Sn2GaFe3 in P6/mmm | r²SCAN | volumetric mass density 7.66 g cm⁻³ | energy relative to the most stable decomposition products 86 meV per atom | E_coh 3.89 eV atom⁻¹ | electronic DOS g(EF) 0.31 per eV per atom
PdCu3SbSe5 in P2_1 | r2SCAN+rVV10 | volumetric mass density 6.34 g cm⁻³ | energy relative to the most stable decomposition products 10 meV per atom | E_coh 3.57 eV atom⁻¹ | electronic DOS g(EF) 0.40 per eV per atom
NiFeSi in Pnma, double counting: fixed, bands: r2scan, kelvin: 600 | r2SCAN+DMFT at 600 K with a fixed double counting, paramagnetic | PM-state E_gap (DMFT) 0.0 eV | maximum persistent local moment μ_loc (one Cartesian component, paramagnetic DMFT) 0.87 μB | highest DMFT-calculated instantaneous local moment along the quantization axis 1.84 μB
NiSb2Te5 in P3 | r2SCAN+rVV10 | V/N 29.6 Å3/atom
Mo5CrTe8 in P1, double counting: fixed, bands: r2scan, kelvin: 600 | r2SCAN+DMFT at 600 K with a fixed double counting, paramagnetic | PM-state E_gap (DMFT) 0.0 eV | long-time μ_loc (DMFT) 2.57 μB | DMFT local moment μ_loc (instantaneous) 3.02 μB
VMg4O5 in I4/mmm | r²SCAN | V/N 9.4 Å3/atom
CoGeNS2 in P2_1/c | r2SCAN+rVV10 | calculated energy band gap 0.50 eV
WFe2O6 in R3m | r2SCAN+U | V/N 13.8 Å3/atom; vs experiment: WFe2O6 (Pbcn): volume = 10.59 Å³/atom (diffraction)
chromium germanium telluride in R-3 | HSE06 | calculated energy band gap 0.83 eV; vs experiment: band gap = 0.6 eV (indirect, approximate)
Ni3NaTe2O12 in P-3 | r²SCAN | bulk modulus B 93 GPa
La3Rh2Pt in R-3 | r²SCAN | volumetric mass density 8.90 g cm⁻³ | energy relative to the most stable decomposition products 6 meV per atom | E_coh 5.69 eV atom⁻¹ | electronic DOS g(EF) 0.68 per eV per atom
V2PtTe3 in P3m1 | r2SCAN+rVV10 | V/N 23.6 Å3/atom